ScTi2N2 [P-3m1] | r2SCAN+D4 | largest local moment 0.29 μ_B | magnetisation μ0M 0.00 T | magnitude of the spin polarization at the Fermi level 0.00 % | energetic preference for ferromagnetism over the lowest-lying alternative ordering -7 meV per magnetic atom
Mg4VO5 [P63/mmc] | r2SCAN+U | largest local moment 2.16 μ_B | magnetisation μ0M 0.00 T | energetic preference for ferromagnetism over the lowest-lying alternative ordering -384 meV per magnetic atom
Ni7O6(SeO4) [R-3m] | r2SCAN+U | largest local moment 1.66 μ_B | magnetisation μ0M 0.00 T | energetic preference for ferromagnetism over the lowest-lying alternative ordering -90 meV per magnetic atom
NaGdTaNbO7 [Imma] | r2SCAN | largest local moment 6.80 μ_B | magnetisation μ0M 0.00 T | energetic preference for ferromagnetism over the lowest-lying alternative ordering -2 meV per magnetic atom
MnFeAs2 [C2/m] | r2SCAN | largest local moment 3.64 μ_B | magnetisation μ0M 1.06 T | magnitude of the spin polarization at the Fermi level 27 % | energetic preference for ferromagnetism over the lowest-lying alternative ordering 9 meV per magnetic atom
rhombohedral BiFeO3 [R3c] | r2SCAN+U | largest local moment 3.90 μ_B | magnetisation μ0M 0.00 T | energetic preference for ferromagnetism over the lowest-lying alternative ordering -210 meV per magnetic atom [experiment: ordered moment 3.75 μB (R3c, for Fe); BiFeO3 (R3c): saturation magnetisation 0.0013 T (298 K, approximate, epitaxial film of an antiferromagnet)]
FeHf4S8 [F-43m] | r2SCAN+rVV10 | largest local moment 2.81 μ_B | magnetisation μ0M 0.00 T | magnitude of the spin polarization at the Fermi level 0.00 % | energetic preference for ferromagnetism over the lowest-lying alternative ordering -6 meV per magnetic atom
Co5Ir [P-62m] | r2SCAN | largest local moment 1.97 μ_B | magnetisation μ0M 1.66 T | magnitude of the spin polarization at the Fermi level 64 % | energetic preference for ferromagnetism over the lowest-lying alternative ordering 137 meV per magnetic atom
CrVO4 [Imma] | r2SCAN+U | largest local moment 2.37 μ_B | magnetisation μ0M 0.00 T | energetic preference for ferromagnetism over the lowest-lying alternative ordering -4 meV per magnetic atom [experiment: CrVO4 (CrVO4 type, Cmcm): ordered moment 2.1 μB (for Cr, neutron diffraction)]
Cu2VTe2 [R-3m] | HSE06+D3 | largest local moment 2.51 μ_B | magnetisation μ0M 0.00 T | energetic preference for ferromagnetism over the lowest-lying alternative ordering -27 meV per magnetic atom
FeVO3 [R3c] | r2SCAN+U | largest local moment 3.86 μ_B | magnetisation μ0M 0.00 T | energetic preference for ferromagnetism over the lowest-lying alternative ordering -165 meV per magnetic atom [experiment: FeVO3 (phase not stated): saturation moment per atom 0.03 μB (4.2 K, at 11 kG, weak net moment, vibrating coil magnetometer)]
LiNbO3-type NiTiO3 | r2SCAN | largest local moment 1.59 μ_B | magnetisation μ0M 0.00 T | energetic preference for ferromagnetism over the lowest-lying alternative ordering -14 meV per magnetic atom [experiment: NiTiO3 (ilmenite, R-3): ordered moment 2.25 μB (for Ni); NiTiO3 (R-3): saturation moment per atom 0.446 μB (in a saturating field, 1.5 K, pulsed-field magnetisation)]
La2Cu2O5 [P42/m] | r2SCAN+U | largest local moment 0.60 μ_B | magnetisation μ0M 0.00 T | energetic preference for ferromagnetism over the lowest-lying alternative ordering -22 meV per magnetic atom
Fe2Co7Al2B8 [I-4m2] | r2SCAN | largest local moment 1.57 μ_B | magnetisation μ0M 0.35 T | magnitude of the spin polarization at the Fermi level 19 % | energetic preference for ferromagnetism over the lowest-lying alternative ordering 9 meV per magnetic atom
CaCo2Cu2 [I4/mmm] | r2SCAN | largest local moment 1.83 μ_B | magnetisation μ0M 0.52 T | magnitude of the spin polarization at the Fermi level 47 % | energetic preference for ferromagnetism over the lowest-lying alternative ordering 14 meV per magnetic atom
LaMn3 [Pm] | r2SCAN | largest local moment 3.91 μ_B | magnetisation μ0M 0.06 T | magnitude of the spin polarization at the Fermi level 6 % | energetic preference for ferromagnetism over the lowest-lying alternative ordering -112 meV per magnetic atom
VO2 [P42nm] | r2SCAN | largest local moment 0.85 μ_B | magnetisation μ0M 0.40 T | magnitude of the spin polarization at the Fermi level 100 % | energetic preference for ferromagnetism over the lowest-lying alternative ordering 74 meV per magnetic atom
orthoferrite SmFeO3 [Pnma] | r2SCAN+U (remark: 4f moments left out) | largest local moment 3.93 μ_B | magnetisation μ0M 0.00 T | energetic preference for ferromagnetism over the lowest-lying alternative ordering -218 meV per magnetic atom [experiment: saturation magnetisation 0.00842 T (orthoferrite (perovskite), 298 K, weak net moment of canted antiferromagnet)]
Li2FeRhO4 [P2/m] | r2SCAN+U | largest local moment 3.99 μ_B | magnetisation μ0M 0.00 T | energetic preference for ferromagnetism over the lowest-lying alternative ordering -3 meV per magnetic atom
Mg3Zn3Mn2Mo7ON14 [P3m1] | r2SCAN | largest local moment 3.91 μ_B | magnitude of the spin polarization at the Fermi level 0.00 % | energetic preference for ferromagnetism over the lowest-lying alternative ordering -169 meV per magnetic atom
Hf2Nb7V2Tc [P4/mmm] | r2SCAN | largest local moment 1.35 μ_B | magnetisation μ0M 0.00 T | magnitude of the spin polarization at the Fermi level 0.00 % | energetic preference for ferromagnetism over the lowest-lying alternative ordering -28.4 meV per magnetic atom
Sc3Re2GeB2 [Fmm2] | r2SCAN | largest local moment 0.05 μ_B | magnetisation μ0M 0.03 T | magnitude of the spin polarization at the Fermi level 20 %
Fe2NiPd [P4/mmm] | r2SCAN | largest local moment 3.11 μ_B | magnetisation μ0M 1.64 T | magnitude of the spin polarization at the Fermi level 54 % | energetic preference for ferromagnetism over the lowest-lying alternative ordering 131 meV per magnetic atom
CrHf2Ge2TaN8 [P2221] | r2SCAN | largest local moment 2.29 μ_B | magnetisation μ0M 0.00 T | energetic preference for ferromagnetism over the lowest-lying alternative ordering -25 meV per magnetic atom
HoCrO3 [Pnma] | r2SCAN+U (remark: 4f moments left out) | largest local moment 2.37 μ_B | magnetisation μ0M 0.00 T | energetic preference for ferromagnetism over the lowest-lying alternative ordering -23 meV per magnetic atom [experiment: ordered moment 7 μB (for Ho, 4.2 K, antiferromagnetic component only)]
YCo4B [P6/mmm] | r2SCAN (remark: the magnetic order is undecided) | largest local moment 1.92 μ_B | magnetisation μ0M 0.71 T | magnitude of the spin polarization at the Fermi level 24 % [experiment: ordered moment 0.6 μB (powder, for Co, neutron diffraction), saturation moment per atom 0.442 μB (CeCo4B type, 4.2 K)]
Ni3Pd5 [P4/mmm] | r2SCAN | largest local moment 1.08 μ_B | magnetisation μ0M 0.48 T | magnitude of the spin polarization at the Fermi level 75 % | energetic preference for ferromagnetism over the lowest-lying alternative ordering 15 meV per magnetic atom
AlCrV2O8 [P-1] | r2SCAN+U | largest local moment 2.28 μ_B | magnetisation μ0M 0.00 T | energetic preference for ferromagnetism over the lowest-lying alternative ordering -1 meV per magnetic atom
FeBe4B [R3m] | r2SCAN | largest local moment 1.48 μ_B | magnitude of the spin polarization at the Fermi level 0.00 %
HfNb2VC3N [P4/mmm] | r2SCAN | largest local moment 1.03 μ_B | magnetisation μ0M 0.00 T | magnitude of the spin polarization at the Fermi level 0.00 % | energetic preference for ferromagnetism over the lowest-lying alternative ordering -72.5 meV per magnetic atom
Cu2Ti2GeO8 [C2/m] | r2SCAN+U | largest local moment 0.72 μ_B | magnetisation μ0M 0.00 T | energetic preference for ferromagnetism over the lowest-lying alternative ordering -3 meV per magnetic atom
CrH3 [R-3c] | r2SCAN | largest local moment 2.18 μ_B | magnetisation μ0M 0.00 T | energetic preference for ferromagnetism over the lowest-lying alternative ordering -166 meV per magnetic atom